Computed values

At the DFT-PBE level, Pd3CuSn4 [P-3m1] shows a ΔHf of -0.4 eV/atom.
According to rSCAN, rhombohedral HfZrTiTe6 [R3] (remark: doubtful: it includes the strain energy of another functional's geometry) has a ΔHf of -0.9 eV/atom.
At the LAK level, tetragonal Al4NP2Sb [P-4m2] (remark: doubtful: it includes the strain energy of another functional's geometry) shows a ΔHf of -0.5 eV/atom.
According to DFT-PBEsol, monoclinic TaSi3C2Ge2 [Pm] has a ΔHf of 0.3 eV/atom.
According to MS2, orthorhombic NaZnF3 [Pnma] (remark: doubtful: it includes the strain energy of another functional's geometry) has a ΔHf of -2.4 eV/atom. Experimentally, it has a formation enthalpy of -1344 kJ/mol (powder, 298 K, solution calorimetry in nitric acid).
At the DFT-r2SCAN level, tetragonal ordered W0.5Mo0.5S3 [P4/mmm] (remark: doubtful: it includes the strain energy of another functional's geometry) shows a ΔHf of 0.0 eV/atom.
At the PBE+U level, K2NaNi2O4 [C2/c] shows a ΔHf of -1.3 eV/atom.
At the rev-vdW-DF2 level, monoclinic ordered PbS0.125Se0.5Te0.375 [Pm] shows a ΔHf of -0.5 eV/atom.
At the DFT-PBEsol level, trigonal MgZn2Se3 [P3m1] shows a ΔHf of -0.8 eV/atom.
At the DFT-PBEsol level, orthorhombic AgHgS [Cmcm] shows a ΔHf of 0.0 eV/atom.
At the DFT-PBEsol level, rhombohedral Ti4HfCN4 [R3m] shows a ΔHf of -1.7 eV/atom.
According to r2SCAN+D3(BJ)-ATM, orthorhombic Sb2PClI2 [Pmc21] (remark: doubtful: it includes the strain energy of another functional's geometry) has a ΔHf of -0.4 eV/atom.
At the WC level, rhombohedral RuMoN2 [R-3m] (remark: doubtful: it includes the strain energy of another functional's geometry) shows a ΔHf of 0.2 eV/atom.
According to DFT (LDA), trigonal TiSSe [P3m1] has a ΔHf of -1.3 eV/atom.
At the DFT-r2SCAN level, tetragonal NaBiHf2O6 [P4mm] shows a ΔHf of -2.9 eV/atom.
At the DFT-PBEsol level, monoclinic Ta2Nb2V3N7 [C2/m] shows a ΔHf of -1.2 eV/atom.
At the DFT (LDA) level, tetragonal ordered W0.2Mo0.8 [I4/mmm] (remark: doubtful: it includes the strain energy of another functional's geometry) shows a ΔHf of 0.4 eV/atom.
At the PET-OMAD-S (machine-learned potential) level, orthorhombic HfWC2 [Imma] shows a ΔHf of -0.5 eV/atom.
According to SevenNet-l3i5 (machine-learned potential), AuAg3 [P63/mmc] (remark: doubtful: it includes the strain energy of another functional's geometry) has a ΔHf of 0.0 eV/atom.
According to DFT-PBEsol, YAl3O6 [R3] has a ΔHf of -3.2 eV/atom.
At the DFT-r2SCAN level, tetragonal ordered BaZr0.5Ti0.5O3 [P4mm] (remark: doubtful: it includes the strain energy of another functional's geometry) shows a ΔHf of -3.5 eV/atom.
At the r2SCAN+rVV10 level, trigonal AuCu5Sn6 [P-3m1] (remark: doubtful: it includes the strain energy of another functional's geometry) shows a ΔHf of 0.0 eV/atom.
At the DFT-PBEsol level, scrutinyite-type SnO2 shows a ΔHf of -1.8 eV/atom. Experimentally, SnO2 (P42/mnm) has a formation enthalpy of -577.6 kJ/mol (298 K).
At the DFT-PBEsol level, hexagonal Sc2CuO3S [P-6m2] shows a ΔHf of -2.2 eV/atom.
According to PBE+D3, monoclinic ordered In0.4Ga0.6P [C2] has a ΔHf of -0.4 eV/atom.
According to DFT-PBE, tetragonal Sr4WFe3O12 [P4/mmm] (remark: doubtful: it includes the strain energy of another functional's geometry) has a ΔHf of -2.2 eV/atom.
According to MACE-MPA-0 (machine-learned potential), monoclinic Hf3SnO8 [P2/m] has a ΔHf of -3.2 eV/atom.
At the SevenNet-l3i5 (machine-learned potential) level, Mg4Sb2O [I4/mmm] shows a ΔHf of -1.0 eV/atom.
At the PBEsol+SOC level, Si2CGe [P-4m2] (remark: doubtful: it includes the strain energy of another functional's geometry) shows a ΔHf of 0.3 eV/atom.
According to PET-OMat-S (machine-learned potential), trigonal Sb2Ge2Te5 (remark: doubtful: it includes the strain energy of another functional's geometry) has a ΔHf of -0.1 eV/atom. Measurements on it find a formation enthalpy of -96.16 kJ/mol (layered tetradymite-like, 298 K, silver-saturated, extrapolated from 455-505 K, EMF of galvanic cells).
At the MACE-MPA-0 (machine-learned potential) level, Co2Ag3Cu11 [P3m1] shows a ΔHf of 0.2 eV/atom.
At the optB88-vdW level, orthorhombic SnTe5 [Cmcm] (remark: doubtful: it includes the strain energy of another functional's geometry) shows a ΔHf of 0.1 eV/atom.